Calculated properties

compound	symmetry	system	theory	remark	result	measured
Cs5F4Cl	C2/m, monoclinic	-	HSE06	-	computed widest gap in the density of states around EF 6.615 eV; computed gap between the highest occupied and lowest unoccupied levels 6.615 eV	-
scheelite-type ZrGeO4	-	Rh incorporated on the Zr sublattice, 1 of 8 replaced	B3LYP	doubtful	computed widest gap in the density of states around EF 1.968 eV	-
indium gallium aluminum oxide (InGa2AlO6)	R-3, rhombohedral	-	DD-r2SCANH	-	computed widest gap in the density of states around EF 5.745 eV; computed gap between the highest occupied and lowest unoccupied levels 5.745 eV	-
scandium aluminum oxide (Sc3AlO6)	Cmc21, orthorhombic	S incorporated on the O sublattice (site 2 of 4), 4.17% S doping	HSE06	-	computed widest gap in the density of states around EF 5.408 eV; computed gap between the highest occupied and lowest unoccupied levels 5.408 eV	-
PtHf3S4Se4	Cm, monoclinic	neutral S vacancy (site 1 of 4), simulation box of 24 atoms	HSE06+D3(BJ)	-	computed widest gap in the density of states around EF 1.192 eV; computed gap between the highest occupied and lowest unoccupied levels 1.192 eV	-
Cu2CdSnSSe3	Cm	Cl substituting for Se (site 2 of 2), 1 in 12	HISS	doubtful	computed widest gap in the density of states around EF 0.707 eV	-
wolframite-type TaGaO4	-	Te incorporated on the Ga sublattice, 1 of 4 replaced	r2SCAN-L	-	computed widest gap in the density of states around EF 2.413 eV; computed gap between the highest occupied and lowest unoccupied levels 0.000 eV	undoped TaGaO4 (P2/c): band gap = 4.61 eV (powder, diffuse reflectance)
Mg2CdZnTe4	Amm2	neutral Te vacancy (next to 1 Cd, 2 Mg and 1 Zn), 48-atom cell	HSE06	doubtful	computed widest gap in the density of states around EF 2.217 eV; computed gap between the highest occupied and lowest unoccupied levels 2.217 eV	-
InSn5O3F3Br3	P1	middle pair	HISS	-	computed widest gap in the density of states around EF 2.626 eV; computed gap between the highest occupied and lowest unoccupied levels 2.626 eV	-
Ba6SSe5	C2/m	-	DD-r2SCANH	-	computed widest gap in the density of states around EF 3.580 eV; computed gap between the highest occupied and lowest unoccupied levels 3.580 eV	-
Hf8AgAu7In8 intermetallic	Fmm2, orthorhombic	closely spaced dopants	HSE06	-	computed widest gap in the density of states around EF 0.465 eV; computed gap between the highest occupied and lowest unoccupied levels 0.465 eV; pair interaction energy (negative = attractive) -0.001 eV	-
GeS2	P42/nmc	-	r2SCAN+D3(BJ)	-	computed widest gap in the density of states around EF 1.563 eV; computed gap between the highest occupied and lowest unoccupied levels 1.563 eV	GeS2 (amorphous, glass): optical gap = 3.2 eV (approximate)